First-principles data

r²SCAN+U predicts that Ca3Fe2O5Cl2 (Cmme) has a ΔH$_{f}$ of -2.51 eV/atom. r²SCAN+rVV10 predicts that Sr3In2As4 (Pnnm) has a ΔH$_{f}$ of -1.07 eV/atom. r²SCAN gives RbCrC$_{2}$O$_{6}$ (R$\bar{3}$, No. 148) a ΔH$_{f}$ of -1.86 eV/atom. r²SCAN+rVV10 predicts that cesium chromium sulfide (CsCrS$_{2}$) (Immm, No. 71) has a ΔH$_{f}$ of -1.15 eV/atom. r²SCAN+rVV10 gives cesium magnesium iron phosphide (CsMgFeP$_{2}$) (P2$_{1}$/c, No. 14) a ΔH$_{f}$ of -0.58 eV/atom. r²SCAN+rVV10 gives scandium zinc phosphide (ScZn$_{3}$P$_{3}$) (R3m, No. 160) a ΔH$_{f}$ of -0.66 eV/atom. PBE gives GdSc$_{2}$ intermetallic (P6/mmm, No. 191) a ΔH$_{f}$ of 0.06 eV/atom. r²SCAN gives calcium titanium fluoride (Ca$_{2}$TiF$_{6}$) (Immm, No. 71) a ΔH$_{f}$ of -3.89 eV/atom. r²SCAN gives zirconium copper phosphide (Zr$_{2}$CuP) (P2$_{1}$/m, No. 11) a ΔH$_{f}$ of -0.94 eV/atom. r²SCAN+U+rVV10 predicts that Na11Mn2I4Cl11 (I-4m2) has a ΔH$_{f}$ of -1.77 eV/atom. r²SCAN+rVV10 gives Hf$_{2}$CBr$_{2}$ (R$\bar{3}$m, No. 166) a ΔH$_{f}$ of -1.39 eV/atom. r²SCAN gives tin phosphide (SnP$_{7}$) (P$\bar{3}$, No. 147) a ΔH$_{f}$ of 0.03 eV/atom. r²SCAN+U predicts that lithium cobalt tin oxide (Li$_{2}$CoSnO$_{4}$) (I$\bar{4}$m2, No. 119) has a ΔH$_{f}$ of -1.90 eV/atom. vdW-DF-cx predicts that scandium rhodium oxide (ScRhO$_{3}$) (R3c, No. 161) has a ΔH$_{f}$ of -2.23 eV/atom. r²SCAN+rVV10 gives Bi$_{25}$O$_{24}$Cl$_{27}$ (Cmmm, No. 65) (without spin polarization) a ΔH$_{f}$ of -1.47 eV/atom. vdW-DF-cx gives cotunnite-type CaCl2 (Pnma) a ΔH$_{f}$ of -2.57 eV/atom. Experiment gives CaCl2 (Pnnm) a formation enthalpy of -795.7 kJ/mol (298 K, experimental value from the JANAF tables).